Calculated properties

* CsKGe2F6 (Pm): DFT-PBEsol static εr 9
* Na6OTe2 (P-3m1): DFT-r2SCAN formation energy per atom -1.2 eV per atom
* Cu3Au-type Mn3Ge, -2.4% uniaxial strain along [001]: DFT-PBEsol wavenumber of the lowest-lying optical phonon at the Brillouin zone centre (negative if imaginary) 187.3 cm^-1
* CaZrIr2 (P4/mmm): DFT-PBEsol out-of-plane (c-axis) ρλ product 11.26 10⁻¹⁶ Ω m², Voigt-Reuss-Hill Poisson ratio ν_VRH 0.312, longitudinal wave velocity of the polycrystalline aggregate 4.202 km/s, S-wave velocity of the polycrystalline material 2.194 km/s, θD from elastic constants 276.9 K
* ordered Ga0.5Al0.5N (P3m1), +2.4% biaxial strain in the (10-10) plane: SevenNet-l3i5+D3(BJ) (machine-learned potential) strain-induced change in total energy 14.15 meV per atom, average in-plane stress (tensile positive) 8.437 GPa
* SrSnO3 (Cmcm), -1.6% uniaxial strain along [100]: rigid-ion Morse (force field) average volume per atom 13 Å³ per atom [experiment: unstrained SrSnO3 (Pnma): volume = 13.07 Å³/atom (diffraction)]
* GaAl5N5Sb (P3m1): DFT-HSE06 (remark: doubtful: it includes the strain energy of another functional's geometry) formation energy per atom -1.0 eV per atom
* BaAg2Ge2 (I4/mmm): DFT-PBEsol wavenumber of the lowest-lying optical phonon at the Brillouin zone centre (negative if imaginary) 46.83 cm^-1